DFT results

[r2SCAN meta-GGA] O2Th (space group Fm-3m, cubic): volume per atom = 14.7 Å^3/atom [measured: volume = 14.57 Å³/atom (diffraction)]
[r2SCAN meta-GGA] RuSiAsP (space group Pnma): volume per atom = 16.3 Å^3/atom
[r2SCAN meta-GGA] HfO3Rb2 (space group Cmcm, orthorhombic): self-trapped hole (STH) binding energy = 0.76 eV, hole polaron level depth (ε_pol − E_VBM) = 2.35 eV
[r2SCAN meta-GGA] F4Li2Zn(310) surface (space group Fd-3m, cubic), alternative termination: surface energy γ = 0.69 J/m²
[DFT-LDA] In2Ni3Sb (space group Immm, orthorhombic): G = 57 GPa, elastic modulus = 151 GPa
[HSE06 hybrid DFT] Ba3O4Zn (space group P4/mmm, tetragonal): calculated minimum direct energy gap = 3.31 eV
[r2SCAN meta-GGA] MoO5Y2 (space group C2/m, monoclinic): theoretical density = 5.55 g cm⁻³, formation energy ΔEcp relative to the most competing phases = 23 meV per atom, cohesive energy (E_coh) = 6.74 eV per atom
[HSE06 hybrid DFT] Rb12SiTe3F10 (space group Im-3m): calculated minimum direct energy gap = 3.21 eV, calculated band gap including spin-orbit coupling = 2.98 eV, theoretical density = 3.85 g cm⁻³, formation energy ΔEcp relative to the most competing phases = 9 meV per atom
[r²SCANh] As6Be5Sr3Zn (space group P31m, trigonal): formation energy = -0.75 eV per atom
[r2SCAN meta-GGA] AgIn7Ge7O24(SO4) (space group P1): theoretical density = 5.53 g cm⁻³, formation energy ΔEcp relative to the most competing phases = 55 meV per atom, cohesive energy (E_coh) = 4.61 eV per atom
[r²SCAN+rVV10] rock-salt CaTe: theoretical density = 4.35 g cm⁻³, cohesive energy (E_coh) = 4.29 eV per atom [measured: density = 4.33 g/cm³ (B1), cohesive energy = 662 kJ/mol (heats of formation)]
[r²SCAN+U] Mg3NiO4 (space group Pm-3m): bulk modulus = 175 GPa
[r2SCAN meta-GGA] Ge6HfNb4Sb5TaTe (space group P4mm, tetragonal): formation energy = -0.38 eV per atom
[r2SCAN meta-GGA] Br10C2CaLiPr5 (space group Cm, monoclinic): volume per atom = 29.4 Å^3/atom
[r2SCAN meta-GGA] Cu2S4SrTh (space group P2/m, monoclinic), neutral sulfur-site vacancy (V(S)), S-rich chemical potentials: defect formation enthalpy ΔHf = 4.14 eV
[r2SCAN meta-GGA] As6HfO24Sc4Zn(010) surface (space group Imm2, orthorhombic): surface energy γ = 0.69 J/m²
[HSE06+D3] AsSYZn (space group P3m1, trigonal): formation energy = -1.39 eV per atom
[HSEsol] Mg13Cd7Zn14SnSe35 (space group P1): calculated energy gap = 1.33 eV
[HSE06 hybrid DFT] NaTh2O2Te2Cl (space group I4/mmm): calculated energy gap = 1.54 eV
[r2SCAN meta-GGA] L21 GeRu2Ti: calculated minimum direct energy gap = 0.39 eV
[HSE06 hybrid DFT] HLuO2 (space group I4/m, tetragonal): calculated minimum direct energy gap = 4.48 eV
[r2SCAN meta-GGA] AgAuPt4 (space group C2/m, monoclinic) (remark: the magnetic order is undecided): largest atomic magnetic moment = 0.27 μ_B, μ0M = 0.10 T, Fermi-level spin polarization magnitude = 13 %, energy by which FM order is favored over the best competing order = 0.0 meV per magnetic atom
[HSE06+D3] Al3LuMgS4Te3 (space group P-3m1, trigonal): calculated minimum direct energy gap = 2.92 eV, calculated band gap including spin-orbit coupling = 2.60 eV, theoretical density = 4.36 g cm⁻³, formation energy ΔEcp relative to the most competing phases = 44 meV per atom
[r2SCAN meta-GGA] Ca2MgPd13Si2(115) surface (space group P4/mmm, tetragonal): workfunction = 4.31 eV